First-principles data

| formula | symmetry | system | experiment | functional | remark | result |
|---|---|---|---|---|---|---|
| H6 Mg2 Ru1 | Fm-3m | neutral vacant H site, 72-atom cell, μi = μi(pure element) | - | DFT (r2SCAN) | doubtful: it includes the strain energy of another functional's geometry | E_form 1.34 eV |
| C1 Hf2 In1 Ti1 | P2/m | substitutional Ga on the In site, 1 in every 6 substituted | - | DFT (r2SCAN) | - | energy of substitution -0.41 eV |
| α-UH2O4 | - | neutral vacant U site, 56-atom simulation cell | - | HISS | - | calculated largest energy gap near the Fermi level 4.697 eV; calculated energy gap between occupied and unoccupied states 4.697 eV |
| La6 S2 Sb1 Te3 | C2/m | - | - | BEEF-vdW | - | electronic DOS in a window of about ±0.4 eV centered on the Fermi energy 0.673 states/eV per atom |
| CoPd | R-3m | (10-11) surface, 9.1 Å film | - | hybrid DFT (HSE06) | doubtful: the cells may be in different spin or electronic states, so their differences needn't come from the stated change | electronic DOS in a window of about ±0.2 eV centered on the Fermi energy 0.254 states/eV per atom; spin polarization near the Fermi level -10.70 %; largest local magnetic moment (spin contribution) 2.294 μB |
| TiAl3-type Pd3In | I4/mmm | substitutional Sb on the Pd site (site 2 of 2), 1 in every 24 substituted | - | r²SCAN+SOC | - | electronic DOS in a window of about ±0.4 eV centered on the Fermi energy 0.423 states/eV per atom |
| (11-20)-oriented Ag1 O2 Tl1 surface | R-3m | 12.0 Å thick layer | - | hybrid DFT (HSE06) | - | ionisation energy 5.78 eV |
| Ba1 S1 Se2 | P-42_1m | - | - | DFT (PBEsol) | - | lowest optical phonon frequency at Γ (imaginary shown as negative) 62.96 cm⁻¹ |
| NiSiO3 | C2/c | - | - | hybrid DFT (HSE06) | - | calculated bandgap 4.74 eV |
| Co1 Cu1 Hf1 Sc1 | F-43m | - | - | DFT (PBEsol) | - | net magnetic moment μ 0.01 μB/atom |
| Au1 In1 Mg1 | P-62m | - | - | optB88-vdW | - | electronic DOS in a window of about ±0.4 eV centered on the Fermi energy 0.306 states/eV per atom |
| Ta2VO6 | P42/mnm | - | - | vdW-DF2 | not the ground state | calculated energy gap between occupied and unoccupied states 0.077 eV |
| IrZnGa | P-62m | - | - | PET-OMAD-S (machine-learned potential) | - | elastic stiffness coefficient c44 51.74 GPa; νH 0.383; polycrystalline P-wave velocity 4.199 km s⁻¹; transverse sound velocity vt of the polycrystalline aggregate 1.828 km s⁻¹; elastic Debye temperature θD 252.9 K |
| (110)-oriented Al3 Pt2 Rh1 surface | P4/mmm | 10.3 Å thick layer | - | hybrid DFT (HSE06) | doubtful: it includes the strain energy of another functional's geometry | surface energy per unit area 1.43 J/m2 |
| Ta5Nb3C2N2 | P3m1 | Sb substituting for Nb (site 1 of 3), 1 in 12 | - | HISS | - | electronic DOS in a window of about ±0.4 eV centered on the Fermi energy 0.314 states/eV per atom |
| Br5 Cl1 Hg1 In1 Tl1 | P1 | - | - | SevenNet-l3i5 (machine-learned potential) | - | incompressibility 10 GPa |
| Sb1 Sc4 Te4 | C2/m | - | - | hybrid DFT (HSE06) | - | calculated bandgap 0.00 eV |
| K2NiF4-type Ca2SiO4 | I4/mmm | Pd substituting for Si, 1 in 5 | - | PET-OMat-S (machine-learned potential) | - | energy of substitution 7.83 eV |
| Ba1 Pd1 Zn2 | Cmcm | - | - | OFR2 | - | electronic DOS in a window of about ±0.2 eV centered on the Fermi energy 0.486 states/eV per atom |
| (101)-oriented Ag1 Ti2 surface | I4/mmm | 5.6 Å thick layer | - | HISS | - | calculated bandgap 0.00 eV |
| Cu2 Ga1 Mn1 | Fm-3m | substitutional Cr on the Mn site, 1 in every 8 substituted | - | DFT (PBEsol) | - | a 5.845 Å; avg. dopant–NN distance (8 neighbors) 2.554 Å; change in average atomic volume 0.104 % |
| ordered Sn0.2Ge0.2Si0.6 | R-3m | substitutional Mg on the Sn site, 1 in every 6 substituted | - | DFT (r2SCAN) | - | calculated energy gap between occupied and unoccupied states 0.000 eV |
| (110)-oriented Ir1 Mn1 Nb1 Ru1 surface | F-43m | 8.7 Å thick layer | - | DFT (PBEsol) | - | electronic DOS in a window of about ±0.2 eV centered on the Fermi energy 0.755 states/eV per atom; spin polarization near the Fermi level 23.94 %; largest local magnetic moment (spin contribution) 3.773 μB |
| FeCo4Al3 | P4/mmm | - | - | DFT (PBEsol) | - | a 2.826 Å; lattice parameter c 11.25 Å |
| Co1 Ge1 Sc2 Si1 | C2/m | - | - | DFT (PBEsol) | - | electronic DOS in a window of about ±0.2 eV centered on the Fermi energy 0.636 states/eV per atom |
| (100)-oriented Ca1 Co4 In6 surface | I-42m | 9.9 Å thick layer | - | hybrid DFT (HSE06) | - | electron work function 3.96 eV |
| tetragonal strontium hafnate | I4/mcm | substitutional Mg on the Sr site, 1 in every 6 substituted | undoped SrHfO3 (cubic perovskite, Pm-3m): band gap = 6.1 eV | PBEsol0 | - | calculated largest energy gap near the Fermi level 6.492 eV; calculated energy gap between occupied and unoccupied states 6.492 eV |
| S4 V1 W1 | Cm | - | - | r²SCAN+rVV10 | - | electronic DOS in a window of about ±0.2 eV centered on the Fermi energy 0.429 states/eV per atom |
| Nb3 Ta4 W3 | Amm2 | - | - | DFT (PBEsol) | - | mean atomic volume 16.9 Å^3/atom |
| Fe1 Sc1 Si1 | I4/mmm | - | - | hybrid DFT (HSE06) | - | calculated bandgap 0.00 eV |
| lanthanum lutetium oxide (LaLuO3) | P6_3/mmc | (11-20) surface plane, 7.6 Å thick layer | - | DFT (PBEsol) | - | surface energy per unit area 1.10 J/m2 |
| pyrite-type magnesium peroxide | - | - | MgO2 (Pa-3): optical gap = 4.41 eV (nanostructure, UV-Vis absorption) | TASK | - | calculated bandgap 5.53 eV |